Calculated properties

compound	symmetry	case	method	remark	result	measured
TaWTi3C5 (tantalum tungsten titanium carbide)	R3m	-	PET-MAD-S 1.6 (machine-learned potential)	-	bulk modulus K 244 GPa	-
Sc6C2N	C2/m	-	DFT (PBEsol)	-	V/N 16.6 Å³ per atom	-
Cd5Mg2Te7 (cadmium magnesium telluride)	R3m	-1.6% uniaxial strain along [0001]	DFT (PBEsol)	-	V/N 33.8 Å³ per atom	-
CClN	I4mm	at 4 GPa	optB86b-vdW	-	V/N 17.6 Å³ per atom	CClN (Pmmn) at ambient pressure: volume = 21.63 Å³/atom (diffraction)
Li2PbSi (lithium lead silicide)	F-43m	-	r2SCAN meta-GGA	-	ΔE_f 0.03 eV atom⁻¹	-
Pd2Ni3In3	P-62m	-	DFT (PBEsol)	-	density of electronic states g(E) within roughly 0.2 eV on either side of the Fermi level 0.485 states/eV per atom	-
rutile SnO2	P42/mnm	-2.25% biaxial strain in the (100) plane	TASK	-	average electron effective mass 0.27 m0	unstrained SnO2 (P42/mnm): electron mass = 0.3 m_e (density-of-states)
SrGaSiH	P3m1	+2.4% biaxial strain in the (10-10) plane	evGW0@r²SCAN	-	theoretical lowest direct bandgap 1.688 eV	-
ZnV2O6	Amm2	-	DFT-LDA	doubtful: it includes the strain energy of another functional's geometry	ΔE_f -2.32 eV atom⁻¹	-
CuNCO	P21/m	-0.75% biaxial strain in the (001) plane	HSE06+D3	-	V/N 14.4 Å³ per atom	-
NaNbO3 (sodium niobium oxide)	P4mm	+3.6% shear strain between [001] and [110]	RS-DDH	-	theoretical energy band gap 3.69 eV	unstrained NaNbO3 (Pbcm): band gap = 3.4 eV (approximate typical value)
intermetallic ZrCu4Al8	I4/mmm	-	DFT (PBEsol)	-	ΔE_f -0.27 eV atom⁻¹	-